First-principles data

## ZnGeAs2 in P-4m2
r2SCAN meta-GGA results
energy of formation: -0.20 eV per atom
observed: ZnGeAs2 (I-42d): formation enthalpy = -73.2 kJ/mol

## tetragonal ThBe2Ge2 in I4/mmm
r2SCAN meta-GGA results
energy of formation: -0.34 eV per atom

## monoclinic LiAl(SO4)2 in C2
HSE06 hybrid DFT results
energy of formation: -1.92 eV per atom

## hexagonal BeTe in P6_3mc
r2SCAN meta-GGA results
energy of formation: -0.46 eV per atom

## GdAu5Cd in I-4m2
r2SCAN meta-GGA results
energy of formation: -0.47 eV per atom

## low-temperature 4H-SrMnO3
r²SCAN+U results
energy of formation: -2.55 eV per atom

## orthorhombic ordered K1.5Na0.5O in Ibam
HSE06 hybrid DFT results
energy of formation: -0.99 eV per atom

## tetragonal NaAgZn2As2 in P4/nmm, non-spin-polarized
r2SCAN meta-GGA results
energy of formation: -0.29 eV per atom

## orthorhombic Sr(BrO3)2 in Fdd2
r2SCAN meta-GGA results
energy of formation: -0.73 eV per atom

## triclinic Cs2NiSe2 in P-1
r²SCAN+rVV10 results
energy of formation: -0.97 eV per atom

## orthorhombic ordered Rb0.5Li0.5LuO2 in Amm2
r²SCANh results
energy of formation: -3.02 eV per atom

## wurtzite InP in P6_3mc
r²SCAN+rVV10 results
energy of formation: -0.35 eV per atom
observed: InP (F-43m): formation enthalpy = -88.7 kJ/mol (298 K)

## orthorhombic Y2NiSn6 in Cmmm
r2SCAN meta-GGA results
energy of formation: -0.49 eV per atom

## Er3Ni2Ga2Si2 in Amm2
r2SCAN meta-GGA results
energy of formation: -0.75 eV per atom

## hexagonal PaBeGe in P6_3/mmc
DFT (PBEsol) results
energy of formation: -0.43 eV per atom

## Li3BiN2 in Cm
r2SCAN meta-GGA results
energy of formation: -0.22 eV per atom

## monoclinic Be4OF6 in C2
r2SCAN meta-GGA results
energy of formation: -3.38 eV per atom

## tetragonal As4O4Cl12 in I-4
r²SCAN+D4 results
energy of formation: -0.76 eV per atom

## tetragonal Ca3UN4 in I4/mmm
r2SCAN meta-GGA results
energy of formation: -1.50 eV per atom

## hexagonal CaRu3Ge2 in P6/mmm
r2SCAN meta-GGA results
energy of formation: -0.27 eV per atom

## tetragonal Mn3Rh4Sn in I4/mmm
r2SCAN meta-GGA results
energy of formation: -0.53 eV per atom

## PbFCl-type CaHCl in P4/nmm
r²SCAN+rVV10 results
energy of formation: -1.81 eV per atom
observed: formation enthalpy = -504.2 kJ/mol (at 298 K)

## NdOI in P4/nmm
DFT (PBE) results
energy of formation: -2.66 eV per atom

## Ba5Ta4S15 in C2/c
r2SCAN meta-GGA results
energy of formation: -1.75 eV per atom

## tetragonal CoPdP in P4/nmm
DFT (PBE) results
energy of formation: -0.61 eV per atom

## RbTaO3 in Pm-3m
r2SCAN meta-GGA results
energy of formation: -2.83 eV per atom

## YPd2B2 in C2/c
r2SCAN meta-GGA results
energy of formation: -0.57 eV per atom

## cubic Cs2SF6 in Fm-3m
r2SCAN meta-GGA results
energy of formation: -2.24 eV per atom

## tetragonal Cu2SiO4 in I-42m
r2SCAN meta-GGA results
energy of formation: -1.62 eV per atom

## FeNbO4 in P21212
r²SCAN+rVV10 results
energy of formation: -2.41 eV per atom

## orthorhombic TlC4Br in Immm
r²SCAN+rVV10 results
energy of formation: -0.29 eV per atom

## trigonal Na3CrCl6 in P-31c
r2SCAN meta-GGA results
energy of formation: -1.87 eV per atom
observed: formation enthalpy = -415.7 kcal/mol, or -1.803 eV/atom